First-principles data

Task: estimate the PET-OMat-S (machine-learned potential) result for MoGaO4 (I41md).
Answer: shear modulus (Hill average) 91.05 GPa, Young's modulus (Hill average) 236.8 GPa, elastic constant C11 372.1 GPa, elastic constant C12 51.54 GPa, elastic constant C13 146.7 GPa and elastic constant C33 357.8 GPa

Q: What does RS-DDH give for Se substituting for O (site 5 of 5) in Y2Si2O7 (P21/m) (1 in 28)?
A: The calculated widest gap near the Fermi level is 7.190 eV and the calculated gap between filled and empty levels is 7.190 eV.

Q: What does r2SCAN give for a neutral Ca vacancy (site 2 of 2) in Ca3InN3 (Cmcm, #63) (simulation box of 28 atoms)?
A: The net spin moment of the cell is 2 μB and the largest spin moment on one atom is 0.357 μB.

Task: estimate the HSE06 result for the (110) facet of ScMnRh2 (Fm-3m, #225) (d_slab = 8.7 Å).
Answer: work function 3.92 eV

Q: What does WC give for the (110) facet of CaF2-type iron disilicide (d_slab = 3.8 Å)?
A: The work function is 4.74 eV.
Experiment gives FeSi2 (Cmce) a work function of 4.7 eV (film, ultraviolet photoelectron spectroscopy).

Task: estimate the r2SCAN result for SrMoNiP2 (I-4m2, #119).
Answer: density of states within about 0.4 eV of the Fermi level 0.469 states/eV per atom

Task: estimate the PBEsol result for the (110) surface of ZrGe (Pnma) (6.8 Å film).
Answer: calculated band gap 0.00 eV
When bulk ZrGe (Pnma) is measured, the band gap is 0 eV (metallic, no gap).

Q: What does mTASK give for ordered CdAs1.75P0.25 (P1, #1)?
A: The mean electron mass is 0.24 m_e.

Task: estimate the PBEsol result for neutral Ca on the Zr site in calcium hexafluorozirconate (Cmme, #67) (simulation box of 32 atoms).
Answer: net spin moment of the cell 2 μB

Task: estimate the PBEsol result for the neutral Ag self-interstitial in RbAgInCl6 (C2, #5) (27-site supercell, all Δμ = 0 relative to the elemental phases).
Answer: defect formation energy -0.79 eV

Q: What does HSE06 give for the (100) surface of Fe2PdNi (I4/mmm) (7.2 Å film)?
A: The largest spin moment on one atom is 3.415 μB.

Q: What does PET-OMat-S (machine-learned potential) give for a substitutional Au impurity at the Ag site in Ru6CoAg (P4/mmm, #123) (site fraction 1/4)?
A: The substitution energy is -0.76 eV.